r²SCAN gives monoclinic zirconium triselenide (P2_1/m, #11) an E_form of -1.24 eV per atom.

GGA-PBEsol predicts that orthorhombic BaHgS2 (Pmc2_1, #26) has an E_form of -1.23 eV per atom.

r2SCANh gives cubic Ni2ZrSn (Fm-3m, #225) an E_form of -0.54 eV per atom.

rVV10 predicts that zircon (ZrSiO4) has an E_form of -3.30 eV per atom. Experiment gives ZrSiO4 (I41/amd) a formation enthalpy of -2023.8 kJ/mol (zircon, 298 K).

vdW-DF2 predicts that pyrope (Mg3Al2Si3O12) has an E_form of -3.10 eV per atom. Measurements on it find a formation enthalpy of -6290.8 kJ/mol (pyrope, 298 K, calorimetric).

vdW-DF3-opt2 predicts that orthorhombic LaAu (Pnma, #62) has an E_form of -0.84 eV per atom.

rev-vdW-DF2 predicts that SbTeI (C2/m) has an E_form of -0.23 eV per atom. Experiment gives it a formation enthalpy of -55.9 kJ/mol (at 298 K, by electromotive force measurements).

rVV10 gives orthorhombic potassium peroxide (Cmce, #64) an E_form of -1.25 eV per atom. Experiment gives it a formation enthalpy of -494.1 kJ/mol, or -1.28 eV/atom (298.15 K).

r2SCAN, corrected for spin-orbit coupling predicts that monoclinic Bi2MoO6 (P2_1/c, #14) has an E_form of -1.63 eV per atom.

GGA-PBE predicts that tetragonal barium gadolinium niobate (I4/m, #87) has an E_form of -3.06 eV per atom.

HSE06+D3 predicts that zabuyelite (lithium carbonate) (C2/c, #15) has an E_form of -2.02 eV per atom. In experiments on it, the formation enthalpy is -1200 kJ/mol (thermochemical compilation).

r²SCAN gives Co2VGa (Fm-3m) an E_form of -0.32 eV per atom. As measured, it has a formation enthalpy of -113 kJ/mol (at 298 K, by direct synthesis calorimetry).

GGA-PBEsol gives tetragonal Cs5P5Se12 (P-4, #81) an E_form of -0.62 eV per atom.

MACE-MPA-0 (a learned potential that was trained on PBE), at its own relaxed structure and not DFT's gives rock-salt lanthanum monoselenide an E_form of -2.02 eV per atom. Experimentally, LaSe (Fm-3m) has a formation enthalpy of -405 kJ/mol, or -2.099 eV/atom (cubic, 298 K).

GGA-PBEsol gives Ru2TiGe (Fm-3m) an E_form of -0.72 eV per atom.

RPBE gives orthorhombic Cs2AgVS4 (Fddd, #70) an E_form of -0.99 eV per atom.

PBE0 predicts that hexagonal ScOs2 (P6_3/mmc, #194) has an E_form of -0.38 eV per atom.

HSE06+D3 predicts that BaZnOS (Cmcm) has an E_form of -2.04 eV per atom.

HSE06+D3 predicts that monoclinic Ca2Mg5Si8O22(OH)2 (C2/m, #12) has an E_form of -2.93 eV per atom. In the lab, Ca2Mg5Si8O22(OH)2 (C2/m) shows a formation enthalpy of -2951.5 kcal/mol (tremolite).

r²SCAN predicts that IrGe (Pnma) has an E_form of -0.33 eV per atom. Experimentally, it has a formation enthalpy of -0.343 eV per atom (by direct synthesis calorimetry).

HSE06+D3 predicts that tetragonal Ba9SrTi10O30 (P4, #75) has an E_form of -3.35 eV per atom.

r2SCANh predicts that monoclinic KSi2P3 (C2/c, #15) has an E_form of -0.45 eV per atom.

r2SCAN+D4 gives olivine-type cadmium orthogermanate (Pnma, #62) an E_form of -1.61 eV per atom.

PBE+D3 predicts that NbBr5 (P-1) has an E_form of -0.83 eV per atom. In experiments on NbBr5 (monoclinic), the formation enthalpy is -556 kJ/mol (298 K).

vdW-DF3-opt2 predicts that spinel MnCr2S4 (Fd-3m) has an E_form of -0.75 eV per atom.

HSE06, corrected for spin-orbit coupling gives MgZn2-type HfMn2 an E_form of 0.00 eV per atom. In experiments on it, the formation enthalpy is -60.9 kJ/mol (powder, high-temperature direct synthesis calorimetry).

PBE0 predicts that hexagonal potassium nonahydridorhenate (P-62m, #189) has an E_form of -0.32 eV per atom.

BEEF-vdW, with its ensemble's spread predicts that galena (lead sulfide) (Fm-3m, #225) has an E_form of -0.59 eV per atom. In experiments on it, the formation enthalpy is -100.4 kJ/mol (298 K).

revPBE+D3 predicts that orthorhombic Bi6Cu3S10I (Pnma, #62) has an E_form of -0.38 eV per atom.

BEEF-vdW predicts that hexagonal YAuGe (P6_3mc, #186) has an E_form of -0.78 eV per atom.

r2SCAN-L gives CsCl-type thallium chloride an E_form of -1.19 eV per atom. When it is measured, the formation enthalpy is -1.062 eV/atom (298 K).

r2SCAN+D4 gives Nb3Au (Pm-3n) an E_form of -0.13 eV per atom.